With HSE, we obtain for LaTiBN [P4/nmm] a magnetic moment per atom of 0.44 μ_B/atom.
With PET-OMAD-S (machine-learned potential), we obtain for intermetallic TiNbRu$_4$Al$_2$ [P4/mmm] an elastic stiffness c44 of 105.0 GPa, a Poisson's ratio from the Hill-averaged bulk and shear moduli of 0.278, a v$_L$ (polycrystal) of 6.399 km/s, a transverse sound velocity v$_t$ of the polycrystalline aggregate of 3.546 km/s and a θ$_D$^el of 488.1 K.
Calculations on Cd2Mg4S3Se3 [P3m1] with DD-PBE0 yield a calculated E$_g$ of 2.92 eV.
Calculations on intermetallic Ti$_3$Au [P4/mmm] with MACE-MPA-0 (machine-learned potential) yield a frequency of the lowest Γ-point optical mode (negative values denote imaginary frequencies) of 100.8 cm^-1.
Calculations on AuInSn [P2/m] with HSE yield an average volume per atom of 23.2 Å^3/atom.
With HSE, we obtain for B$_6$C [R$\bar{3}$m] an average volume per atom of 7.7 Å^3/atom. In experiments on B6C (Cmcm), the volume is 8.21 Å³/atom (diffraction).
With RS-DDH, we obtain for Sr$_2$SiO$_4$ [I4/mmm] a calculated E$_g$ of 6.65 eV.
Calculations on intermetallic WPt$_2$Ni [I4/mmm] with GGA-PBEsol yield a compression modulus of 307 GPa.
Calculations on intermetallic NiPt$_2$Ag$_3$Bi$_6$ [R$\bar{3}$] with PET-OMat-S (machine-learned potential) yield an average volume per atom of 24.7 Å^3/atom.
With LDA, we obtain for intermetallic Ti$_3$Cu$_4$ [I4/mmm] a magnetic moment per atom of 0.02 μ_B/atom.
Calculations on TaSnSSe$_3$ [P3m1] with r2SCAN+SOC yield a DOS within ~0.2 eV of E$_F$ of 0.470 states/eV per atom.
Calculations on MoRhP [P-62m] with GGA-PBEsol yield an average volume per atom of 13.4 Å^3/atom.